tetragonal WMo₃Ge₄Si₄ (space group I4mm, no. 107) | PET-OMat-S (machine-learned potential) | elastic stiffness coefficient c44 144.9 GPa | frequency of the highest optical mode at Γ in the computed cell 356.1 1/cm | ΔH_mix relative to WGeSi (I4mm) and MoGeSi (I4mm) -0.612 meV per atom
rhombohedral ZnSiN₂ (space group R3m, no. 160), Ga_Zn, substitution level 1/7 | revPBE+D3(BJ) (remark: doubtful: it includes the strain energy of another functional's geometry) | substitution energy E_sub 0.22 eV
rhombohedral AlAuTe₂ (space group R3m, no. 160), Pb_Al, substitution level 1/7 | DFT-PBEsol | unit cell dimension a 4.486 angstrom | unit cell dimension c 21.11 angstrom | average bond length at the dopant site (4 nearest neighbors) 3.101 angstrom | ΔV/V (per-atom volumes) 1.618 %
rhombohedral HfSiC₂ (space group R3m, no. 160) | DFT-PBEsol (remark: doubtful) | hole conductivity effective mass (directional harmonic mean) 1.118 mₑ
trigonal AlGa₃P₃As (space group P3m1, no. 156), Al_P× (next to 1 Al and 3 Ga), 32-site supercell | DFT (r2SCAN) | average outward movement of the atoms coordinating the defect site 0.117 angstrom | largest displacement magnitude among host-lattice atoms 0.174 angstrom
L10 FeNi (space group P4/mmm, no. 123), (110) facet, slab thickness = 3.5 Å | WC | mean density of states in a window of roughly ±0.2 eV centred on EF 0.981 states/eV per atom | spin polarization near EF -64.04 % | largest local magnetic moment (spin contribution) 2.837 μB
rhombohedral Cr₂Te₃ (space group R3̄, no. 148) | DFT (LDA) | spin polarization near EF 5.82 % | largest local magnetic moment (spin contribution) 2.531 μB; vs experiment: Cr2Te3 (trigonal, Cr-deficient NiAs-type, P-31c): ordered moment = 2.6 μB (for Cr, neutron diffraction)
trigonal ZnCd₅SSe₅ (space group P3m1, no. 156), Zn_Se× (site 2 of 5), 36-site supercell | DFT-PBE (remark: doubtful: the moment doesn't fit the electron count, so bands are partly filled on this k-mesh) | total magnetization of the cell 1.751 μB | largest local magnetic moment (spin contribution) 0.152 μB
rhombohedral ordered Si₀.₅Ge₀.₅ (space group R3m, no. 160) | DFT-PBE | unit cell dimension a 3.961 angstrom | unit cell dimension c 38.81 angstrom
argutite (GeO₂), (001) facet, slab thickness = 5.8 Å | HSE06@PBE | theoretical energy band gap 3.95 eV; vs experiment: bulk GeO2 (rutile, P42/mnm): band gap = 4.68 eV
rhombohedral ordered Sn₀.₂₅Si₀.₇₅ (space group R3m, no. 160), (112̄0) facet, 6.1 Å thick hydrogen-passivated film | hybrid DFT (HSE06) | theoretical minimum direct band gap 2.119 eV
rhombohedral Ge₅Si₇ (space group R3, no. 146), P_Ge (site 5 of 5), substitution level 1/10 | DFT-PBEsol | unit cell dimension a 6.748 angstrom | unit cell dimension c 19.15 angstrom | average bond length at the dopant site (4 nearest neighbors) 2.350 angstrom | ΔV/V (per-atom volumes) -0.949 %
Pb5S3Se2 (space group Immm), (010) surface, 9.2 Å film | PW91 | EA 3.56 eV
rhombohedral Al₂ScInO₆ (space group R3, no. 146) | DFT-PBEsol (remark: doubtful) | hole conductivity effective mass (directional harmonic mean) 4.891 mₑ
monoclinic InBi₂SbTe₆ (space group Pm, no. 6), nanosheet, 2-layer | PBE+D3(BJ) | cleavage energy 0.46 J/m²
hexagonal CoRh (space group P6̄m2, no. 187), (112̄0) facet, slab thickness = 5.3 Å | DFT-PBEsol | work function 4.63 eV
trigonal Sc₂CS (space group P3m1, no. 156), (112̄0) facet, slab thickness = 5.6 Å | r2SCAN+rVV10 | ionization energy 3.61 eV
orthorhombic ordered PdSn₀.₅Ge₀.₅ (space group Pmn2₁, no. 31), (100) facet, slab thickness = 3.6 Å | SevenNet-0 (machine-learned potential) | E_surf 0.74 J/m²
GaP, (110) facet, slab thickness = 11.7 Å | DFT-PBE | average nearest-neighbor distance 2.362 angstrom | film thickness measured between the outermost atomic centers 10.16 angstrom | separation of the closest pair of atoms 2.343 angstrom
AlSb, (110) facet, slab thickness = 6.5 Å | PET-OMAD-S+D3(BJ) (machine-learned potential) | E_surf 0.86 J/m²
orthorhombic PdSe₂ (space group Pbca, no. 61), V_Se×, 24-site supercell | rVV10 | average outward movement of the atoms coordinating the defect site -0.020 angstrom | largest displacement magnitude among host-lattice atoms 0.216 angstrom
monoclinic NbTaTi₂C₄ (space group Cm, no. 8) | LAK | theoretical energy band gap 0.00 eV
monoclinic ReMoS₄ (space group C2/m, no. 12), nanosheet, 1 layer thick | DFT (LDA) | work function 4.75 eV
rhombohedral ordered Hg₀.₈Zn₀.₂S (space group R3m, no. 160), (112̄0) facet, slab thickness = 6.2 Å | HSE06+D4 | theoretical energy band gap 1.90 eV